DFT results

Within HISS, V<sub>3</sub>Mo<sub>2</sub>Pd in P4/mmm is found to have a DOS near E<sub>F</sub> (about ±0.4 eV) of 0.678 states/eV per atom.
The (100) surface of Cr2As in P4/nmm (10.5 Å film) was studied in GGA-PBEsol (remark: doubtful), where its electron work function equals 4.46 eV.
Ag<sub>Cu</sub> in CuHfP<sub>2</sub> in P4/nmm (1 in 8) was studied in r²SCAN+rVV10, where its ΔE<sub>sub</sub> equals 1.03 eV.
The (010) surface of MnFe<sub>4</sub>PtNi<sub>2</sub> in Cm (4.1 Å film) was studied in GGA-PBEsol, where its magnetization M equals 2.13 μB/atom.
Within HISS, the (010) surface of wolframite-type MgMoO4 in P2/c (11.4 Å film) is found to have a calculated minimum direct energy gap of 5.052 eV. Measurements on MgMoO4 (C2/m) find an optical gap of 4.97 eV (the energy at which the edge's Urbach tails converge, from 100 to 500 K, by optical absorption, on a single crystal).
Within DFT-LDA, the (101) surface of LaRu<sub>2</sub>P<sub>2</sub> in I4/mmm (11.3 Å film) is found to have an electron work function of 4.90 eV.
P<sub>N</sub> (next to 1 Cr) in LaZr<sub>2</sub>CrN<sub>4</sub> in P2<sub>1</sub>/m (1 in 16) was studied in r²SCAN+rVV10 (remark: doubtful: it includes the strain energy of another functional's geometry), where its ΔE<sub>sub</sub> equals 1.82 eV.
Within rev-vdW-DF2, a sheet of PbAt2 in R-3m (2 layers) is found to have a calculated minimum direct energy gap of 1.894 eV.
Ga substituting for Al in Ca3Al3Si2NbO14 in P321 (1 in 6) was studied in GGA-PBEsol, where its ΔE<sub>sub</sub> equals 2.85 eV.
SbSeCl in P3m1 was studied in evGW0@r²SCAN, where its calculated bandgap energy equals 1.62 eV.
chalcopyrite CuInS<sub>2</sub> in I-42d was studied in r²SCANh, where its calculated widest DOS gap near the Fermi level E<sub>F</sub> equals 1.098 eV and its calculated energy gap between occupied and unoccupied states equals 1.098 eV. When it is measured, the band gap is 1.43 eV (chalcopyrite).
Within r²SCAN+rVV10, Sc substituting for Mg in MgFeBi2O6 in R3 (1 in 4) (remark: doubtful: it includes the strain energy of another functional's geometry) is found to have a ΔE<sub>sub</sub> of -4.04 eV.
The (010) surface of Bi<sub>3</sub>PS<sub>3</sub> in P2<sub>1</sub>/m (8.1 Å film) was studied in PET-OMat-S (machine-learned potential), where its surface energy σ equals 0.26 J/m2.
S substituting for C in Hf2TlC in P63/mmc (25% S) was studied in DFT-LDA, where its DOS near E<sub>F</sub> (about ±0.4 eV) equals 0.380 states/eV per atom.
Within HISS, the (110) surface of Ta<sub>2</sub>MoN<sub>3</sub> in Pmc2<sub>1</sub> (8.2 Å film) is found to have an electron work function of 3.78 eV.
Within r2SCAN meta-GGA, Vac<sub>V</sub><sup>0</sup> in VOF in P4<sub>1</sub>2<sub>1</sub>2 (24-atom cell) is found to have an average outward displacement of the defect's nearest neighbors of 0.212 Å and a maximum host-atom displacement of 0.379 Å.
Within r²SCAN+rVV10, HfTi<sub>2</sub>In in P4/mmm is found to have a DOS near E<sub>F</sub> (about ±0.4 eV) of 1.089 states/eV per atom.
Within HISS, Ba4Pd8SbS15 in Cm is found to have a calculated widest DOS gap near the Fermi level E<sub>F</sub> of 0.725 eV, a calculated energy gap between occupied and unoccupied states of 0.725 eV and a maximum local spin moment of 0.276 Bohr magnetons.
The (100) surface of BaAg<sub>4</sub>Sb<sub>2</sub> in P4<sub>2</sub>/mnm (8.5 Å film) was studied in HSE06 hybrid DFT, where its electron work function equals 4.15 eV.
Within HISS+SOC, the (10-10) surface of HgBi2 in P-3m1 (11.7 Å film) is found to have a calculated bandgap energy of 0.00 eV.
Ti<sub>Sc</sub> (next to 2 As and 3 S) in Sc<sub>8</sub>As<sub>4</sub>S<sub>3</sub> in C2/m (1 in 16) was studied in vdW-DF2 (remark: doubtful: it includes the strain energy of another functional's geometry), where its ΔE<sub>sub</sub> equals 1.47 eV.
In<sub>Si</sub> (next to 1 Si, 5 Ti and 3 Zr) in Zr<sub>2</sub>Ti<sub>3</sub>Si<sub>4</sub> in P2<sub>1</sub>/c (1 in 16) was studied in r²SCAN+SOC (remark: doubtful: it includes the strain energy of another functional's geometry), where its ΔE<sub>sub</sub> equals 2.38 eV.
The (100) surface of Y<sub>2</sub>ScIn<sub>2</sub> in P4/mbm (7.8 Å film) was studied in r²SCAN+D3(BJ), where its DOS near E<sub>F</sub> (about ±0.2 eV) equals 1.170 states/eV per atom.
Within HISS, Ti<sub>2</sub>V<sub>2</sub>Mn in I4/mmm is found to have a DOS near E<sub>F</sub> (about ±0.2 eV) of 0.475 states/eV per atom.